Simulation summary

Task: estimate the PBEsol result for Ca₂ScO₃Cl (P4/nmm, No. 129).
Answer: calculated minimum direct band gap 3.963 eV

Task: estimate the GW (G₀W₀@PBE) result for YScAlN₃ (P3m1, No. 156).
Answer: calculated minimum direct band gap 2.309 eV

Task: estimate the r2SCAN+rVV10 result for Sn₃O₂I₂ (C2/m, No. 12).
Answer: D_calc 5.647 g/cc, average distance from each atom to its closest neighbor 2.467 Å, unit-cell edge length a 11.61 Å, cell parameter along the b axis 3.838 Å, lattice constant c 8.528 Å and β (conventional cell) 96.62 degrees

Task: estimate the LDA result for ScAgCuIn (F4̄3m, No. 216) (+2% biaxial strain in the (001) plane).
Answer: DOS within ~0.2 eV of E_F 0.397 states/eV per atom and average Fermi velocity 5.848 10⁵ m/s

Q: What does r2SCAN+D3(BJ) give for MgAgAl (Cmcm)?
A: The DOS within ~0.2 eV of E_F is 0.272 states/eV per atom.

Q: What does PET-OMAD-S (machine-learned potential) give for SrCaTi2N4 (P4mm)?
A: The atomic volume is 14 Å³ per atom.

Task: estimate the r2SCAN result for PtAsS (Pmn21).
Answer: calculated bandgap 0.0 eV

Q: What does SevenNet-0 (machine-learned potential) give for La₂TlO₄F (C2/m, No. 12) (remark: without LO-TO splitting)?
A: The highest optical phonon frequency at Γ is 448 1/cm.

Q: What does r2SCAN give for wurtzite InSb (-4.5% biaxial strain in the (0001) plane, other dimensions held) (remark: without LO-TO splitting)?
A: The highest optical phonon frequency at Γ is 197 1/cm.
Experimentally, unstrained InSb (zinc blende, F-43m) has a highest zone-centre phonon of 180 cm⁻¹ (Raman spectroscopy).

Q: What does PBEsol+D3(BJ) give for SbOF (R-3m)?
A: The calculated bandgap is 2.5 eV.

Q: What does HSE06 give for KTlTeSe₄ (Cm, No. 8) (+2.4% biaxial strain in the (001) plane, other dimensions held)?
A: The calculated minimum direct band gap is 1.588 eV.

Q: What does r2SCAN give for B₂PSb (R3m, No. 160) (+0.5% uniaxial strain along [0001])?
A: The calculated minimum direct band gap is 1.192 eV.

Task: estimate the r2SCAN+rVV10 result for LaCo₂SiAs (I4mm, No. 107).
Answer: DOS within ~0.2 eV of E_F 0.501 states/eV per atom, spin polarization P close to the Fermi level -3.95 % and largest on-site spin moment 0.914 μ_B

Task: estimate the LDA result for Au₂Cu (I4/mmm, No. 139).
Answer: atomic volume 15 Å³ per atom

Q: What does HSE06 give for FrRb₂Ag₃As₂ (R3̄m, No. 166)?
A: The frequency of the lowest Γ-point optical mode (negative values denote imaginary frequencies) is 38.26 1/cm.

Q: What does r2SCAN give for Ga₂SnTe (I4̄2d, No. 122) (remark: doubtful: the gap is so narrow that the bands may be inverted)?
A: The m_e* is 0.02 m_0.